Computed values

Crystal	Symmetry	System	expt.	Theory	Result
wilkmanite (trinickel tetraselenide)	C2/m, #12	under biaxial strain of +1.5% in the (010) plane	unstrained Ni3Se4 (C2/m): band gap 0 eV (metallic, no gap)	LAK	calculated E_gap 0.00 eV
Ga₂AlP₂As	P3m1, #156	under uniaxial strain of -1% in the [11̄00] direction	-	GFN1-xTB (tight binding)	mean atomic volume 22.2 Å³/atom
Zr5SiN8	I-4	-	-	GGA-PBE	E_f -1.29 eV/atom
cubic Laves phase TiCo₂	-	-	a = 6.704 Å (MgCu2 type (C15), Ti-rich side, X-ray diffraction)	GGA-PBEsol	calculated density 7.849 g/cm^3; mean nearest-neighbour distance 2.448 Å; a 6.546 Å; mean Ti-site bond distance (CN = 16) 2.744 Å